First-principles data

r2SCAN run on sodium antimony disulfide (Cc) finished: computed bandgap energy = 1.4 eV [measured: NaSbS2 (C2/c): optical gap = 1.73 eV (at room temperature, by diffuse reflectance, on a powder)]
r2SCAN run on AgBiS4Sr2 (Cmmm) finished: formation energy per atom = -1.4 eV atom⁻¹
r2SCAN+rVV10 run on C6N6OsZn2 (Immm) (remark: without LO-TO splitting) finished: highest Γ-point phonon frequency = 2249 1/cm
G0W0@r2SCAN run on YGaS2 (R3m) finished: offset of the lowest direct bandgap above the fundamental bandgap in one-shot GW before excitonic corrections = 1.01 eV
a calculation of effective masses (r2SCAN on HSE06's structure, without spin-orbit coupling) run on CuS3TlZr (Cmcm) finished: average effective mass of holes = 0.75 mₑ, DOS effective mass of electrons mde = 1.15 mₑ, electron effective mass in the lightest direction = 0.34 mₑ, heaviest principal electron mass = 3.32 mₑ, energy of the next band above the CBM at the same k-point, relative to the CBM = 0.23 eV, hole density-of-states effective mass = 1.83 mₑ
r2SCAN with independent particles and HSE06's gap run on F5SSbSn2 (Pm) finished: high-frequency dielectric constant ε∞ in the independent-particle approximation = 3.98, Abbe number = 11.3, polarization anisotropy of the absorption onset = 0.67 eV, maximum theoretical power conversion efficiency (PCE) of a solar absorber layer 500 nm thick = 6.1 %, abs. coeff. (589 nm) = 0.00 per μm
r2SCAN+rVV10 run on Cs3Ge4Pt (Pmmn) finished: formation energy per atom = -0.3 eV atom⁻¹
r2SCAN run on BiO3Rb (Pm-3m) finished: net magnetic moment μ = 0.0 μB/atom